Calculated properties

| formula | symmetry | system | functional | remark | result | observed |
|---|---|---|---|---|---|---|
| scrutinyite (PbO₂) | - | uniaxial [100] strain of +1%, laterally clamped | PET-OMAD-S+D3(BJ) (machine-learned potential) | - | energy relative to the unstrained cell 0.832 meV/atom; uniaxial stress, positive in tension 1.963 GPa | - |
| AlB2-type MgB2 | P6/mmm | -1.5% uniaxial strain along [11-20] | PET-OMAD-S (machine-learned potential) | without LO-TO splitting | highest zone-center phonon 740 cm-1 | - |
| orthorhombic Rb₂Li₄PSb | Pmm2 | - | HISS+SOC | - | calculated smallest direct gap 1.394 eV; hole mass (harmonic mean over directions) 0.410 m_e; shear modulus (Hill average) 12.24 GPa; Young's modulus (Hill average) 30.44 GPa; Poisson's ratio (Hill average) 0.244; longitudinal speed of sound in a polycrystal 3.610 km/s | - |
| MgYAg2 | P4/mmm | - | HSEsol | - | calculated band gap 0.0 eV | - |
| IrNiSn4 | P4/mmm | on the lattice of CoNiSn4 | r²SCAN+rVV10 | - | density of states within about 0.2 eV of the Fermi level 0.243 states/eV per atom | - |
| Ti2VAlC2 | P3m1 | on the lattice of Ti2NbAlC2 | DFT (PBEsol) | - | calculated band gap 0.0 eV | - |
| trigonal TiMoGeC₃ | P3m1 | under biaxial strain of +0.8% in the (0001) plane | DFT (PBEsol) | - | volume 13 Å³/atom | - |
| rhombohedral CsPbBr₃ | R-3c | under biaxial strain of -1.5% in the (0001) plane | HSE06 hybrid DFT | - | volume 41 Å³/atom | unstrained CsPbBr3 (Pnma): volume = 39.66 Å³/atom (293 K, diffraction) |
| tetragonal Sc₂RuPt | P4/mmm | - | AM05 | doubtful | mean Fermi velocity 5.053 10⁵ m/s | - |
| trigonal SnCdTe₂ | P3m1 | - | rVV10 | - | volume 35 Å³/atom | - |
| orthorhombic BaAl₂O₄ | Ama2 | under biaxial strain of +1% in the (001) plane | SCAN+rVV10 | - | energy relative to the unstrained cell 1.639 meV/atom; mean in-plane stress, positive in tension 1.945 GPa | - |
| trigonal Ti₃MoAl₂ | P-3m1 | - | HSE06 hybrid DFT | - | elastic constant C44 77.48 GPa; Poisson's ratio (Hill average) 0.268; longitudinal speed of sound in a polycrystal 7.169 km/s; transverse speed of sound in a polycrystal 4.035 km/s; elastic Debye temperature 532.9 K | - |
| KNaCu2Se2 | P-3m1 | - | HSE06 hybrid DFT | - | calculated smallest direct gap 1.217 eV | - |
| rhombohedral Al₃B₂As₅ | R3m | under biaxial strain of +1.2% in the (10-10) plane | DFT (PBEsol) | - | energy relative to the unstrained cell 3.267 meV/atom; mean in-plane stress, positive in tension 2.258 GPa | - |
| tetragonal InAl₅ | P4/mmm | - | BEEF-vdW | - | volume 18 Å³/atom | - |
| orthorhombic Ba₂MgCdGa₆ | C222 | - | r2SCAN meta-GGA | - | formation energy -0.5 eV/atom | - |
| stannite Cu₂CdGeTe₄ | - | - | DFT-LDA | doubtful: it includes the strain energy of another functional's geometry | formation energy 0.0 eV/atom | - |
| Sc4PAsBi2 | P2/m | - | r²SCAN+SOC | - | density of states within about 0.4 eV of the Fermi level 0.291 states/eV per atom | - |
| cubic Ag₃BiSe₄ | P-43m | - | TPSS | - | formation energy 0.0 eV/atom | - |
| hexagonal KRhO₂ | P6₃/mmc | - | r2SCAN meta-GGA | without LO-TO splitting | highest zone-center phonon 544 cm-1 | - |
| HgHfPd | P4/nmm | - | HSE06 hybrid DFT | - | volume 19 Å³/atom | - |
| Mg4ZnTe5 | R3m | - | PET-MAD-S 1.6 (machine-learned potential) | - | bulk modulus 37 GPa | - |
| rock-salt BaO | Fm-3m | under biaxial strain of -1.2% in the (001) plane | HSE06 hybrid DFT | - | calculated smallest direct gap 3.167 eV | unstrained BaO (NaCl type, Fm-3m): smallest direct gap = 3.98 eV (single crystal, 2 K, direct gap at X point) |
| rhombohedral LaPdNiZn | R3m | - | HSE06 hybrid DFT | - | lowest optical phonon at the zone centre (negative if imaginary) 77.76 cm⁻¹ | - |
| monoclinic Y₃Sc₂InN₆ | C2/m | - | TM | - | hole mass (harmonic mean over directions) 0.462 m_e | - |
| monoclinic Si | C2/m | +2% [100] uniaxial strain | HSE06 hybrid DFT | - | calculated smallest direct gap 1.208 eV | unstrained Si (phase not stated): smallest direct gap = 3.4 eV (4.2 K, at the Γ point) |
| monoclinic Na₂Al₂STeSe₂ | C2 | - | MS2 | - | calculated band gap 3.3 eV | - |
| cubic Mg₂GeO₄ | Fd-3m | uniaxial [001] strain of +3%, laterally clamped | rigid-ion Morse (force field) | without LO-TO splitting | highest zone-center phonon 849 cm-1 | unstrained Mg2GeO4 (Fd-3m): highest zone-centre phonon = 777 cm⁻¹ (powder, Raman) |
| RbYTe2 | R3m | - | r2SCAN meta-GGA | doubtful | hole mass (harmonic mean over directions) 0.454 m_e | - |
| LuAlBr4Cl2 | C2 | - | DFT-LDA | doubtful: it includes the strain energy of another functional's geometry | energy of mixing from LuAlCl6 and LuAlBr6 in the C2 structure 0.605 meV/atom | - |
| orthorhombic TiIrAl₄ | Cmmm | - | DFT (PBEsol) | - | lowest optical phonon at the zone centre (negative if imaginary) -62.31 cm⁻¹ | - |
| K2NiF4-type Ca₂SiO₄ | I4/mmm | uniaxial [110] strain of +2.4%, laterally clamped | r2SCAN meta-GGA | without LO-TO splitting | highest zone-center phonon 712 cm-1 | - |